DFT results

Within PET-MAD-S 1.6+D3(BJ) (machine-learned potential), Si₂S₃Se (P1) is found to have a volume of 25.6 Å³/atom.

calcite-type indium orthoborate was studied in DFT-HSE06, where its volume equals 10.5 Å³/atom. In experiments on it, the volume is 10.36 Å³/atom (296 K, diffraction).

MoNi2Ga (P4/mmm) was studied in DFT-PBEsol, where its volume equals 12.2 Å³/atom.

Within DFT-PBEsol, InGa₂Sb₂ (P3̄m1) is found to have a volume of 26.5 Å³/atom.

Sn₂SrBaN₄ (I4̄) (+0.5% uniaxial deformation along [110]) was studied in DFT-r2SCAN, where its volume equals 17.8 Å³/atom.

Cd₆MgSe₅Te₂ (R3m) was studied in DFT-PBEsol, where its volume equals 29.6 Å³/atom.

Within MACE-MPA-0 (machine-learned potential), Sn₄Co₂Mn (R3̄m) is found to have a volume of 18.2 Å³/atom.

Within PET-OMat-S (machine-learned potential), Cd3HgSn4S4 (Cm) (remark: doubtful: the cells may differ in a second way, such as a distortion that only some of them made, so their differences needn't come from the stated change) is found to have a volume of 26.4 Å³/atom.

Cd3ZnO4 (P-43m) (+1% biaxial strain in the (110) plane) was studied in DFT (LDA), where its volume equals 14.6 Å³/atom.

WLiRbO₄ (I4̄) was studied in DFT-PBEsol, where its volume equals 18.6 Å³/atom.

beta-cristobalite aluminum orthophosphate (F4̄3m) was studied in DFT-HSE06, where its volume equals 17.4 Å³/atom. In experiments on AlPO4 (P3121), the volume is 12.86 Å³/atom (diffraction).

Within vdW-DF3-opt2, K₄TeSe (P4/mmm) is found to have a volume of 40.3 Å³/atom.